Calculated properties

LiMg14Sn (space group Amm2), neutral Li-on-Mg antisite (site 7 of 7), 32-atom cell, from the pure elements by PW91 (remark: doubtful: it includes the strain energy of another functional's geometry) => formation energy -0.24 eV
V₃AsP₂ (space group Cmcm) by GGA-PBEsol => formation energy -0.77 eV/atom
NiCu₂ (space group Fm3̄m) by SevenNet-l3i5 (machine-learned potential) => formation energy 0.38 eV/atom
HfNbW₂O₈ (space group Pmmm) by GGA-PBE => density of states within about 0.4 eV of the Fermi level 0.489 states/eV per atom
β-Ge3N4 (space group P63/m), (0001) surface, 7.8 Å film by revTPSS (remark: doubtful: it includes the strain energy of another functional's geometry) => surface energy 2.01 J/m2
RbSbF₆ (space group R3̄), (112̄0) facet, d_slab = 15.5 Å by SevenNet-l3i5+D3(BJ) (machine-learned potential) => surface energy 0.19 J/m2
ZB GaAs, (1 1 0) facet, d_slab = 12.2 Å by HSE06@PBE => ionization potential 5.27 eV [measured: ionisation energy = 5.4 eV (single crystal, (110) face, cleaved surface, photoelectric yield spectra)]
tetragonal HfO₂ by r²SCAN => volume 11.1 Å³/atom [measured: HfO2 (P21/c): volume = 11.53 Å³/atom (diffraction)]
CO2 (space group P3221), (0001) surface, 6.1 Å film by GGA-PBE => electron affinity 4.12 eV
Ti₂NbN₃ (space group I4/mmm), (0 0 1) facet, d_slab = 6.4 Å by GGA-PBEsol => work function 3.11 eV
MgCdTe2 (space group R3m), (11-20) surface, 4.6 Å film by r²SCAN => mean distance to the nearest neighbour 2.737 Å, distance between the film's outermost nuclei 2.834 Å, shortest distance between two atoms 2.718 Å
monoclinic CoGe (space group C2/m) by GGA-PBE => volume 13.4 Å³/atom
alpha-quartz SiO₂, (0001) facet, d_slab = 5.5 Å by GGA-PBEsol => ionization potential 8.27 eV [measured: SiO2 (amorphous): ionisation energy = 9.4 eV]
Sc₂InGaO₆ (space group P3̄m1), neutral Ga_Sc defect, 30-atom supercell, elemental reference states by TPSS (remark: doubtful: it includes the strain energy of another functional's geometry) => formation energy 3.40 eV
Heusler TiRu₂Al (space group Fm3̄m), (1 1 0) facet, d_slab = 4.3 Å by optB88-vdW => work function 4.54 eV
HfZrC (space group Pmn2₁), Mo_Hf defect, 1 out of 8 by LDA => density of states within about 0.4 eV of the Fermi level 0.609 states/eV per atom